formula; symmetry; method; formation enthalpy [eV/atom]; experiment
GdGa₂; #194; GGA-PBE; -0.65; GdGa2 (P6/mmm): formation enthalpy -0.7545 eV/atom (high-temperature direct synthesis calorimetry)